Simulation summary

PBEsol gives In4GaSb5 (space group Imm2) (-2.4% biaxial strain in the (001) plane) a frequency of the lowest Γ-point optical mode (negative values denote imaginary frequencies) of 31.94 1/cm.

r²SCAN+rVV10 gives AuCu4 (space group No. 87) a cell volume per atom of 12.6 Å3/atom.

HSE06 gives PdSn2 (space group Fm-3m) a C44 of 23.56 GPa, a Hill-averaged Poisson ratio of 0.373, a polycrystalline P-wave velocity of 3.777 km/s, a transverse sound velocity vt of the polycrystalline aggregate of 1.702 km/s and a θD from the mean sound velocity of 201.9 K. In experiments on PdSn2 (tetragonal, I41/acd), the Debye temperature is 172.2 K (calorimetric, low-temperature heat capacity).

LDA predicts that BaGa (space group No. 166) has a cell volume per atom of 35.9 Å3/atom.